Computed values

GeGaSbSe, In replacing Ge (InGe) in a sheet, 1 out of 9
functional: r2SCAN
lattice parameter along the a axis: 3.947 Å
vertical distance between the top and bottom atoms: 5.044 Å
mean dopant–neighbour distance over the 4 closest atoms: 2.744 Å
change in the in-plane area per atom: -0.684 %

AuCu7Sn8 (space group P2/m), neutral Cu vacancy (site 2 of 5), 32-atom cell, from the pure elements
functional: PET-OMat-S (machine-learned potential)
formation energy E<sub>f</sub>: 0.52 eV

AcOBr (space group P4/nmm), neutral Br vacancy, 24-atom cell
functional: LDA
total spin moment m<sub>s</sub> of the cell: 0.990 Bohr magnetons
largest local magnetic moment (spin contribution): 0.033 Bohr magnetons

NbAu (space group Cmme), (100) surface, 7.2 Å film
functional: PBEsol
surface energy: 2.02 J/m^2

trigonal Ga<sub>2</sub>Al<sub>4</sub>N<sub>3</sub>As<sub>3</sub> (space group P3m1, trigonal), Si replacing As (SiAs) (next to 1 Al and 3 Ga), 1 out of 9
functional: r2SCAN
substitution energy E<sub>sub</sub>: 1.00 eV

monoclinic RuAsTe (space group P2<sub>1</sub>/c, monoclinic)
functional: rSCAN
remark: doubtful: it includes the strain energy of another functional's geometry
enthalpy of formation: -0.47 eV/atom

Sr4Ca3Zn2 (space group C2/m), (010) surface, 6.3 Å film
functional: PBEsol
DOS within ~0.2 eV of E<sub>F</sub>: 1.154 states/eV per atom

(10-11) rhombohedral Pd<sub>7</sub>Ag<sub>6</sub> surface (space group R-3m, rhombohedral), 8.8-Å-thick slab
functional: r2SCAN
DOS within ~0.2 eV of E<sub>F</sub>: 0.680 states/eV per atom

Cs2AgFeCl6 (space group Fm-3m)
functional: SCAN+rVV10
remark: not the ground state
largest local magnetic moment (spin contribution): 3.981 Bohr magnetons
observed: ordered moment 3.5 μB (for Fe, 1.5 K, neutron powder diffraction)

tetragonal TiPt<sub>5</sub>P (space group P4/mmm, tetragonal), Te replacing P (TeP), 1 out of 4
functional: HSE06
DOS within ~0.4 eV of E<sub>F</sub>: 0.490 states/eV per atom

trigonal Ba<sub>3</sub>Ti<sub>2</sub>MoO<sub>9</sub> (space group P-3m1, trigonal), neutral Ba vacancy (VBa) (site 1 of 2), pure-element reservoirs, 30-atom supercell
functional: mBEEF
remark: doubtful: it includes the strain energy of another functional's geometry
formation energy E<sub>f</sub>: 4.41 eV

rhombohedral Ca<sub>4</sub>Pt<sub>3</sub> (space group R-3m, rhombohedral)
functional: r2SCAN+SOC
DOS within ~0.4 eV of E<sub>F</sub>: 0.342 states/eV per atom

tetragonal Y<sub>2</sub>GaSi<sub>2</sub> (space group P4/mbm, tetragonal)
functional: OFR2
DOS within ~0.4 eV of E<sub>F</sub>: 0.365 states/eV per atom

MnAu5Cu2 (space group Pbam), neutral Cu vacancy, 32-atom cell
functional: r2SCAN
average outward breathing displacement of the defect's nearest neighbours: -0.013 Å
greatest distance moved by any host atom: 0.047 Å

LaPd4In2 (space group I4/mmm), (101) surface, 8.7 Å film
functional: r2SCAN
DOS within ~0.2 eV of E<sub>F</sub>: 0.438 states/eV per atom

(10-10) hexagonal Ru<sub>4</sub>Pt surface (space group P6<sub>3</sub>/mmc, hexagonal), 7.0-Å-thick slab
functional: r2SCAN
vacuum work function: 5.01 eV

(11-20) trigonal Cr<sub>2</sub>SbTe<sub>6</sub> surface (space group P-31m, trigonal), 10.5-Å-thick slab
functional: r2SCAN
remark: not the ground state
vacuum work function: 5.26 eV

Ga8P3As5 (space group Cm), neutral As vacancy (site 5 of 5), 32-atom cell, from the pure elements
functional: MACE-MPA-0 (machine-learned potential)
formation energy E<sub>f</sub>: 2.70 eV

cubic MnRh<sub>2</sub>Ga (space group Fm-3m, cubic)
functional: HSE06
net magnetic moment μ: 1.19 Bohr magnetons per atom

Fe2P2O7 (space group P21/c), neutral Cu interstitial, 44-atom cell, from the pure elements
functional: PBEsol
formation energy E<sub>f</sub>: 2.54 eV

cubic Mo<sub>3</sub>Pb (space group Pm-3n, cubic)
functional: PBEsol
DOS within ~0.4 eV of E<sub>F</sub>: 0.631 states/eV per atom

(11-20) hexagonal FrPbCO<sub>3</sub>F surface (space group P-6m2, hexagonal), 10.8-Å-thick slab
functional: HSE06
remark: doubtful: the cells may differ in a second way, such as a distortion that only some of them made, so their differences needn't come from the stated change
calculated smallest direct gap: 4.666 eV

In6N2P3Sb (space group Pm)
functional: TM
DOS within ~0.4 eV of E<sub>F</sub>: 0.100 states/eV per atom

orthorhombic Zr<sub>3</sub>Pt<sub>3</sub>Zn<sub>2</sub>Ga (space group Amm2, orthorhombic)
functional: PBEsol
DOS within ~0.4 eV of E<sub>F</sub>: 0.555 states/eV per atom